tetragonal Ti6Mn4CoPd in I4/mmm, No. 139
functional: PBEsol
formation energy: -0.4 eV per atom

A15 Cr3Ge
functional: PBEsol
volume: 12 Å³ per atom

Ba4Cd in P-1
functional: HSE06
computed band gap: 0.0 eV

orthorhombic Rb2NbSeBr3F2 in Fmm2, No. 42
functional: HSE06
volume: 32 Å³ per atom

monoclinic ordered ZnS0.4Se0.2Te0.4 in Cm, No. 8, ε_biax = -1% in the (001) plane
functional: r²SCAN
remark: without LO-TO splitting
highest zone-center phonon frequency: 309 cm⁻¹

cubic ZrRhSb in F-43m, No. 216, at the lattice parameters of NbRhSb
functional: optPBE-vdW
computed band gap: 1.2 eV

monoclinic AgMgInS3 in Cm, No. 8
functional: PBEsol
remark: doubtful
mean electronic relative permittivity: 6.469
long-wavelength refractive index (mean over directions): 2.543

monoclinic BiSbTe2Br2 in Pm, No. 6, at the lattice parameters of BiSbTe2I2
functional: RS-DDH
computed smallest direct gap: 1.760 eV

trigonal ordered Ba0.5Ca0.5ZnSi in P-3m1, No. 164
functional: PBEsol
density of states within about 0.2 eV of the Fermi level: 0.231 states/eV per atom
shear modulus (Hill average): 38.31 GPa
Young's modulus (Hill average): 92.77 GPa
elastic constant C11: 130.9 GPa
elastic constant C12: 22.64 GPa
elastic constant C13: 36.42 GPa

tetragonal Rh5Zn in P4/mmm, No. 123, ε_biax = +0.8% in the (001) plane
functional: r²SCAN
strain normal to the (001) plane: -0.946 %

rhombohedral BaCaPI in R3m, No. 160
functional: PBEsol
remark: doubtful
hole mass (harmonic mean over directions): 0.774 m_e

hexagonal SrPdAs in P6_3/mmc, No. 194, at the lattice parameters of SrPdP
functional: HSE06
lowest optical phonon at the zone centre (negative if imaginary): 68.67 cm⁻¹

tetragonal Lu2Pd2PBiO2 in P4mm, No. 99, at the lattice parameters of La2Pd2PBiO2
functional: PBEsol+DMFT
largest lasting moment of a d shell in the paramagnet: 0.037 μB
largest instantaneous moment of a d shell: 0.769 μB
mass enhancement of the quasiparticles: 1.021

L12 TiNi3
functional: rSCAN
density of states within about 0.2 eV of the Fermi level: 0.438 states/eV per atom
mean Fermi velocity: 2.070 10⁵ m/s

tetragonal ordered Sc0.5Al0.5N in P4/mmm, No. 123, ε_biax = +2.4% in the (001) plane
functional: PET-MAD-S 1.6+D3(BJ) (machine-learned potential)
volume: 10 Å³ per atom

tetragonal YCuAu2 in I4/mmm, No. 139
functional: HSE06
density of states within about 0.2 eV of the Fermi level: 0.440 states/eV per atom
mean Fermi velocity: 8.257 10⁵ m/s

orthorhombic Lu2AlSi2 in Immm, No. 71
functional: PET-OMat-S (machine-learned potential)
volume: 19 Å³ per atom
experiment: volume = 19.07 Å³/atom (diffraction)

AsPO4 in Cmcm
functional: OFR2
hole mass (harmonic mean over directions): 0.723 m_e

cubic Hf3TiCN3 in Pm-3m, No. 221
functional: r²SCAN
formation energy: -1.7 eV per atom

tetragonal BaAu3Ge in I4mm, No. 107
functional: r²SCAN
resistivity times mean free path, ρλ (along c): 20.66 10⁻¹⁶ Ω m²

cubic RbTcF6 in Fm-3m, No. 225, ε_biax = +1% in the (110) plane
functional: BEEF-vdW
remark: doubtful: the average over energy may be far from the value at the Fermi level itself, and can even change the other way
density of states within about 0.2 eV of the Fermi level: 2.075 states/eV per atom

tetragonal TiRuCoP2 in I-4m2, No. 119
functional: AM05
remark: doubtful: it includes the strain energy of another functional's geometry
formation energy: -0.8 eV per atom

TiMoAl4 in Amm2
functional: HSE06
computed band gap: 0.0 eV

tetragonal WCo8 in I4/mmm, No. 139
functional: r²SCAN
remark: doubtful; without LO-TO splitting
highest zone-center phonon frequency: 274 cm⁻¹